At the GGA-PBEsol level, rock-salt ThC (space group Fm-3m) shows a bulk modulus B0 of 139 GPa. Measurements on it find a bulk modulus of 109 GPa.
According to r²SCAN+U, V3MoO6 (space group Ia-3) has a bulk modulus B0 of 212 GPa.
At the r²SCAN+U level, Cu2CrO5 (space group #88) shows a bulk modulus B0 of 96 GPa.
At the r2SCAN meta-GGA level, TlMnO3 (space group Pnma) shows a bulk modulus B0 of 179 GPa.
At the r2SCAN meta-GGA level, ordered LaErMgIn0.5Al0.5 (space group #115) shows a bulk modulus B0 of 50 GPa.
According to r2SCAN meta-GGA, Mn3Co (space group P4/mmm) has a bulk modulus B0 of 105 GPa.
At the r²SCAN+U level, Ni3Fe2CrO7F (space group #74) shows a bulk modulus B0 of 179 GPa.
According to r²SCAN+U, CuFeO2 (space group #199) has a bulk modulus B0 of 70 GPa. In experiments on CuFeO2 (R-3m), the bulk modulus is 148 GPa (powder, high-pressure X-ray diffraction).
According to r²SCAN+rVV10, MnS (space group #164) has a bulk modulus B0 of 68 GPa. Experimentally, MnS (Fm-3m) has a bulk modulus of 74 GPa (powder, X-ray diffraction in a diamond anvil cell).
At the r2SCAN meta-GGA level, Pd5Se8 (space group F-43m) shows a bulk modulus B0 of 62 GPa.
According to r²SCAN+D4, 1T-TiSe2 has a bulk modulus B0 of 33 GPa.
At the r2SCAN meta-GGA level, Cs2SrHgBi2 (space group Pmc21) shows a bulk modulus B0 of 12 GPa.
According to r2SCAN meta-GGA, MgZr2Fe2 (space group #127) has a bulk modulus B0 of 92 GPa.
According to r²SCAN+U, Mg2MnSc2V3O2(PO4)4(OH)F (space group P1) has a bulk modulus B0 of 79 GPa.
According to r²SCAN+rVV10, Mn2TiGe (space group #225) has a bulk modulus B0 of 100 GPa.
According to r²SCAN+U+rVV10, orthorhombic V2O5 (space group #59) has a bulk modulus B0 of 79 GPa. As measured, it has a bulk modulus of 50 GPa.
According to r2SCAN meta-GGA, Fe3RhGe4 (space group #146) has a bulk modulus B0 of 129 GPa.
At the r2SCAN meta-GGA level, Mn2ZnAl (space group #123) shows a bulk modulus B0 of 95 GPa.
According to r²SCAN+rVV10, ScPtAs (space group #216) has a bulk modulus B0 of 134 GPa.
At the r2SCAN meta-GGA level, Hf3Fe3Ga2Si (space group #189) shows a bulk modulus B0 of 134 GPa.
According to r2SCAN meta-GGA, FePd2Au (space group #123) has a bulk modulus B0 of 176 GPa.
According to r²SCAN+U, NiMo2O6 (space group #136) has a bulk modulus B0 of 202 GPa.
At the r2SCAN meta-GGA level, NaBeNi4Al6O18 (space group P21/m) shows a bulk modulus B0 of 199 GPa.
According to r²SCAN+rVV10, Tl4SnS4 (space group C2/m) has a bulk modulus B0 of 29 GPa.